Calculated properties

Compound  Symmetry  Functional  Atomic volume [Å^3/atom]  experimental value
Pt$_{2}$Pb$_{3}$Se$_{2}$Te$_{3}$  R3m  vdW-DF-cx  26.0  -
AgInS$_{2}$  P-4m2  GGA-PBEsol  23.8  AgInS2 (R-3m): volume = 19.76 Å³/atom (diffraction)
MgAs$_{2}$  I4$_{1}$22  r²SCAN  24.2  -
ordered Mg$_{0.25}$Cd$_{0.25}$Hg$_{0.5}$Se  I-42m  PBE0  28.5  -